Formula, Symmetry, Case, measured, Method, Remark, Result
trigonal MoZr2TiN4, P3m1, -, -, PET-OMat-S (machine-learned potential), without LO-TO splitting, ω_max(Γ) 542 cm-1
tetragonal InSc2Al, P4/mmm, -, -, r²SCAN, "doubtful: differences from other cells or methods may come from unequal k-meshes, smearings or other settings", lowest Γ-point phonon frequency excluding acoustic modes (imaginary reported as negative) 130.0 cm-1
orthorhombic indium(II) sulfide (InS), Pnnm, -, electron mobility 50 cm²/(V s) (orthorhombic), PBEsol on HSE06 bands + SOC, -, "one-third of the trace of the electron mobility tensor at 300 K 97.11 cm2/V·s; mean mobility of electrons parallel to the strained plane at T = 300 K 119.7 cm2/V·s; μn (300 K, normal to strain plane) 51.95 cm2/V·s; p-type carrier mobility at 300 K (orientational average) 64.85 cm2/V·s; mean in-plane hole mobility at 300 K (plane of strain) 52.34 cm2/V·s; μh,⊥ (⊥ to strained plane, T = 300 K) 89.88 cm2/V·s"
monoclinic AuRbCsF6, Cm, (010) plane strained biaxially by +3%, -, PET-MAD-S 1.6 (machine-learned potential), -, lowest Γ-point phonon frequency excluding acoustic modes (imaginary reported as negative) 56.01 cm-1
tetragonal InCd2AgO4, I-42m, -, -, r²SCAN, without LO-TO splitting, ω_max(Γ) 570 cm-1
monoclinic Hg3MgTeSe3, Cm, -, -, PET-OMat-S (machine-learned potential), -, E_form -0.4 eV atom⁻¹
tetragonal silver metaborate (AgBO2), I-42d, -, -, PBEsol, -, K0 210 GPa
tetragonal CuAuPd4, P4/mmm, -, -, EAM (force field), -, C44 65.58 GPa; polycrystalline Poisson's ratio ν (Hill average) 0.387; longitudinal acoustic velocity (polycrystalline average) 4.212 km s⁻¹; isotropic aggregate VS 1.806 km s⁻¹; θD from the mean sound velocity 248.1 K
tetragonal digallium pentatelluride (Ga2Te5), I4/m, +1.2% uniaxial strain parallel to [001], "Ga2Te5 (I4/m): smallest direct gap 1.36 eV (film, optical absorption corrected for scattering)", HSE06, -, calculated band gap Eg 1.6 eV
Ga3In2As4Sb, Imm2, -, -, HSE06, -, E_form -0.3 eV atom⁻¹
triclinic InLi2RbBr5Cl, P1, at 2 GPa, -, WC, -, calculated band gap Eg 2.9 eV
Ti6TaMoGe4, C2/m, -, -, LDA, doubtful: it includes the strain energy of another functional's geometry, E_form -0.5 eV atom⁻¹
hexagonal niobium(IV) selenide (NbSe2), P63/mmc, -, -, GFN1-xTB (tight binding), -, lowest Γ-point phonon frequency excluding acoustic modes (imaginary reported as negative) 26.01 cm-1
CrB-type manganese monoboride, -, -, -, r²SCAN, -, lowest Γ-point phonon frequency excluding acoustic modes (imaginary reported as negative) 233.7 cm-1
orthorhombic SnPb4S3Se2, Imm2, (100) plane strained biaxially by -3%, -, HSE06, -, energy difference ΔE with respect to the unstrained lattice 17.30 meV atom⁻¹; average in-plane stress (σxx + σyy)/2 (tensile > 0) -3.735 GPa
Bi4SeTe5, R-3m, -0.8% uniaxial strain along [1-100], -, rVV10, -, energy difference ΔE with respect to the unstrained lattice 0.333 meV atom⁻¹; uniaxial stress (tension positive) -0.379 GPa
rhombohedral RhTi4, R-3m, -, -, HSE06, doubtful: it includes the strain energy of another functional's geometry, E_form -0.4 eV atom⁻¹
rhombohedral gallium monosulfide (GaS), R3m, -, "GaS (3-layer polytype, R3m): band gap 2.53 eV (nanostructure, optical)", revPBE0, -, calculated band gap Eg 3.0 eV
tetragonal Al3Rh2Ti, P4/mmm, -, -, PBEsol, without LO-TO splitting, ω_max(Γ) 396 cm-1
MoAl, Cmmm, on the lattice of NbAl, -, HSE06, -, calculated band gap Eg 0.0 eV
orthorhombic AlPtMoTi, Pmmm, -, -, EAM (force field), doubtful: it relaxed to a cell whose proportions differ from the given one's by over 8%, mean atomic volume 16 Å³ per atom
monoclinic ZnMg3SeTe3, Pm, -, -, PBEsol, -, mean atomic volume 30 Å³ per atom
orthorhombic scandium orthoaluminate (ScAlO3), Pmc21, -, -, PBEsol, without LO-TO splitting, ω_max(Γ) 871 cm-1
tetragonal Sr4Sb2O, I4mm, -, -, TM, doubtful, calculated Eg (direct) 1.113 eV